crystal; space group; system; method; result; experiment
monoclinic SiPOF₅; P2₁/m, #11; -; r²SCAN+rVV10; net magnetic moment μ 0.00 μB/atom; -
CrO3; Pnma; (011) surface, no spin; r²SCAN+rVV10; surface energy per unit area 0.30 J m⁻²; -
hexagonal vanadium mononitride; P6₃/mmc, #194; -; r2SCAN; "theoretical density 6.38 g/cm3; energy relative to competing phases 101 meV atom⁻¹; cohesion energy 5.98 eV/atom; DOS at EF 0.31 per eV per atom"; "VN (NaCl type, Fm-3m): cohesive energy = 6.34 eV per atom; VN (cubic, Fm-3m): density = 6.04 g/cm³"
monoclinic barium diazenide; C2/c, #15; -; r²SCAN+rVV10; "maximum local magnetic moment 0.21 μ_B; μ_0M_s 0.00 T; magnitude of the spin polarization at the Fermi level 0.00 %; energy of the lowest non-ferromagnetic order relative to the ferromagnetic state -23.7 meV per magnetic atom"; -
orthorhombic ZnSnO₂ (zinc tin oxide); Pca2₁, #29; -; TASK; excess of the minimum direct energy gap over Eg (DFT, TASK functional) 0.02 eV; -
monoclinic LaTaO4; P21/c; -; r2SCAN; cell volume per atom 13.7 Å^3/atom; volume = 13.59 Å³/atom (diffraction)
monoclinic GeSeS; P2₁/c, #14; -; Meep, on r²SCAN with the gap of HSE06; "wire grid polarizer contrast ratio at 193 nm 32.2 dB; pass-axis transmittance of the wire grid at 193 nm 25 %"; -
orthorhombic Si₃P₃H; Pnma, #62; -; r2SCAN; bulk modulus 13 GPa; -
trigonal MoB₃As₅; P3m1, #156; -; r2SCAN; "modulus of rigidity (G) 105 GPa; elastic modulus 250 GPa"; -
monoclinic Mg₆NbO₈ (magnesium niobium oxide); P2/c, #13; -; r2SCAN; "theoretical density 3.95 g/cm3; cohesion energy 5.53 eV/atom"; -
monoclinic SrB₆O₄N₄; C2/c, #15; -; HSE06; net magnetic moment μ 0.00 μB/atom; -
HfSnO4; Cmmm; -; PBEsol; cell volume per atom 12.4 Å^3/atom; -
tetragonal MgAl₂Te₄ (magnesium aluminum telluride); I-42m, #121; -; r²SCAN+rVV10; "lattice thermal conductivity along the a axis at 300 K from the Boltzmann transport equation with r2SCAN 9.48 W/mK; lattice thermal conductivity along the b axis at 300 K (BTE, r2SCAN) 9.48 W/mK; κL,c(300 K) from DFT (r2SCAN) + phonon BTE 4.03 W/mK; mean free path above which phonons carry half of the heat at 300 K (Boltzmann transport, r²SCAN) 50.9 nm; r2SCAN-BTE orientationally averaged lattice thermal conductivity at 300 K in the isotopically pure limit 8.01 W/mK; 4ph scattering rate Γ_4ph normalised by the total rate for heat-carrying modes at 300 K (BTE with r2SCAN force constants) 10.0 %"; -
rhombohedral Li₂MgGa intermetallic; R-3m, #166; (01-18) face; r2SCAN; electron work function 3.67 eV; -
orthorhombic CaAlB₃O₇; Cmme, #67; -; r2SCAN; formation energy from the elements -2.96 eV/atom; -
zinc-blende magnesium selenide; -; -; r²SCAN+rVV10; cell volume per atom 26.0 Å^3/atom; -